Compound & Space group & measured & Method & Theoretical E_gap [eV] \\
\hline
Ti5Ta2C2N6 & P1 & - & DFT-r2SCAN & 0.00 \\
Nb5B8O2 & P-3m1 & - & DFT-r2SCAN & 0.00 \\
BiB3O6 & P-1 & BiB3O6 (C2): band gap = 4.55 eV (single crystal) & G0W0 with spin-orbit coupling & 6.24 \\
Hg(NO3)2 & Ccce & - & DFT-HSE06 & 3.42 \\
ordered TlIn0.5Ga0.5F3 & Fm-3m & - & DFT-HSE06 & 2.93 \\
SrInGeH & P3m1 & - & r2SCAN+rVV10 & 0.79 \\
RhZrTe4 & P2/m & - & r2SCAN+rVV10 & 0.00 \\
L10 CuAu & P4/mmm & - & DFT-PBE & 0.00 \\
ZnScON & P3m1 & - & HSE06+D3 & 4.00 \\
Sr2ZnO2Cl2 & I4/mmm & band gap = 3.66 eV (powder, 295 K, diffuse reflectance) & an optimally tuned hybrid with spin-orbit coupling & 4.20 \\
rhombohedral BiAlO3 & R3c & - & DFT-HSE06 & 4.14 \\
Na3YSc2O6 & C2/m & - & DFT-r2SCAN & 4.73 \\
ordered Li2Hg0.25Cd0.75Cl4 & Pm & - & r2SCAN+rVV10 & 3.03 \\
BaInGeH & P3m1 & - & DFT-HSE06 & 0.00 \\
aluminium monoxycarbide & R-3m & - & DFT-HSE06 & 3.06 \\
Lu2MgNiCd & Amm2 & - & DFT-r2SCAN & 0.00 \\
Ba2V2O7 & P-1 & band gap = 3.09 eV (powder, UV-visible absorption edge) & DFT-HSE06 & 5.15 \\
Sr3V2O8 & R-3m & band gap = 3.45 eV (powder, 295 K, UV-visible diffuse reflectance) & DFT-HSE06 & 5.29 \\
SrBNCl2 & P3m1 & - & DD-RSH-CAM with spin-orbit coupling & 6.84 \\
ThOI2 & C2/m & - & DFT-HSE06 & 3.34 \\
cuprous iodide & F-43m & CuI (γ, F-43m): band gap = 3.1 eV (direct) & DFT-HSE06 & 2.79 \\
CsIrP & P4/nmm & - & vdW-DF3-opt2 & 0.00 \\
K2H2TeO5 & P-1 & - & DFT-HSE06 & 4.54 \\
La2NiSb4 & P-4m2 & - & DFT-r2SCAN & 0.00 \\
Tl2Zn3S4 & P-4m2 & - & DFT-HSE06 & 1.55 \\
BaBiO2I & P4/nmm & - & DFT-HSE06 & 2.10 \\
TlGaF6 & P312 & - & optB86b-vdW & 2.62 \\
Ca2Cd2ZnO5 & R-3m & - & DFT-HSE06 & 2.73 \\
Rb5GdO4 & Pmmn & - & DFT-r2SCAN & 2.04 \\
betaII-trilithium vanadate & - & optical gap = 3.87 eV (single crystal, UV-visible transmission edge) & DD-r2SCANH & 7.57 \\
Zn(OH)2 & P212121 & - & DFT-HSE06 & 4.93 \\
NaGaF4 & Cmcm & - & DFT-r2SCAN & 6.05 \\